Benchmark for TiCl3 (P-31c)

Volume
- calculated, r2SCAN+rVV10: 23.43 Å³/atom
- experiment: 23.93 Å³/atom (diffraction)